Simulation summary

Task: estimate the MACE-MPA-0 (machine-learned potential) result for Cu3CrLa2P4 (P-4m2).
Answer: cell volume per atom 17.1 Å^3/atom

Task: estimate the CHGNet 0.3.0 (machine-learned potential) result for IrFeBaO6 (P312) (1.5 GPa).
Answer: cell volume per atom 15.1 Å^3/atom

Task: estimate the PET-MAD-S 1.6 (machine-learned potential) result for hexagonal diamond Si (P6_3/mmc).
Answer: cell volume per atom 20.2 Å^3/atom
In experiments on Si (Fd-3m), the volume is 20.02 Å³/atom (diffraction).

Task: estimate the HSE result for FePdCl4 (I-4) (up-up-down-down spin configuration).
Answer: computed E_gap 1.68 eV